First-principles data

* MgAl2O4 (space group #160), ε_[11-20] = -1.2%, uniaxial: PBEsol volume 9.4 Å³ per atom [measured: unstrained MgAl2O4 (Fd-3m): volume 9.87 Å³/atom (diffraction)]
* Ir2Co8Ni (space group #12): PBEsol volume 11.1 Å³ per atom
* La3Ru2Si3 (space group #12): PET-OMat-S (machine-learned potential) volume 23.2 Å³ per atom
* AgAl (space group #65): PET-OMAD-S (machine-learned potential) volume 18.8 Å³ per atom [measured: AgAl (R-3m): volume 17.18 Å³/atom (diffraction)]
* Nb3W2 (space group #139): PET-MAD-S 1.6 (machine-learned potential) volume 17.3 Å³ per atom
* Mg2Au2Ga (space group #71), (010) in-plane biaxial strain of +1%: PET-MAD-S 1.6 (machine-learned potential) volume 19.0 Å³ per atom
* WMoC (space group #29), ε_[001] = +0.8%, uniaxial: MACE-MPA-0 (machine-learned potential) volume 12.6 Å³ per atom
* tetragonal zircon BiVO4 (space group #141), (001) in-plane biaxial strain of -1.2%: r2SCAN volume 14.1 Å³ per atom [measured: unstrained BiVO4 (I41/amd): volume 14.63 Å³/atom (diffraction)]
* PdNi2AuIn2 (space group Cmmm): PET-OMat-S (machine-learned potential) volume 18.3 Å³ per atom
* Ag3BiO4 (space group #215): MACE-MPA-0 (machine-learned potential) volume 17.9 Å³ per atom
* KBiNb2O6 (space group #121): SevenNet-l3i5 (machine-learned potential) volume 13.4 Å³ per atom
* ordered InP0.5As0.5 (space group #6), (001) in-plane biaxial strain of +1.6%: GFN1-xTB (tight binding) volume 27.7 Å³ per atom